Calculated properties

Ca2InNbO6 [P21/c] / r2SCAN0 / theoretical least direct gap: 6.59 eV
scheelite SrWO4 [I41/a], on the r2SCAN structure / QSGW / theoretical least direct gap: 8.24 eV
YVO4 [I41/amd] / PBE / electronic permittivity: 4.21
NaCl-type BaS / B3LYP / static permittivity: 13.8; vs experiment: static permittivity 11.3
LuAg2 [I4/mmm] / optB88-vdW / energy of formation: -0.35 eV/atom
rock-salt NaF [Fm-3m] / HSE06+D3 / Debye temperature: 514 K; vs experiment: Debye temperature 492 K (NaCl structure, 298 K, from elastic constants)
Na2CdSnS4 [C2] / PBEsol / volume: 26.3 Å³/atom
LiYF4 [I41/a] / r2SCAN0 / energy of formation: -4.16 eV/atom
AgAuTe4 [P2/c] / HSE06+D3 / elastic constant C33: 114 GPa / elastic constant C44: 21.0 GPa / elastic constant C66: 43.4 GPa
NbS2Cl2 [C2/m] / PBEsol / lattice constant a: 6.208 Å / lattice constant b: 11.026 Å / lattice constant c: 7.080 Å / cell angle β: 109.36 degrees; vs experiment: a = 6.278, b = 11.091, c = 6.693 Å (crystal structure determination, on the paper's own axes)
cubic CoO [Fm-3m] / rev-vdW-DF2 / spin moment of Co: 2.31 μB; vs experiment: ordered moment 3.864 μB (for Co, 100 K, neutron powder diffraction)
tetragonal PdS / OFR2 / energy of formation: -0.44 eV/atom; vs experiment: formation enthalpy -0.39 eV/atom (298 K)
corundum-type Rh2O3 / SCAN / volume: 10.5 Å³/atom
1T-VSe2 / PBE (remark: in its own antiferromagnetic order) / net moment: 0.00 μB/atom
Ba5Ta4O15 [P-3m1] / rVV10 / energy of formation: -3.26 eV/atom
CuSiO3·H2O [R-3] / PBEsol (remark: in its own antiferromagnetic order) / net moment: 0.00 μB/atom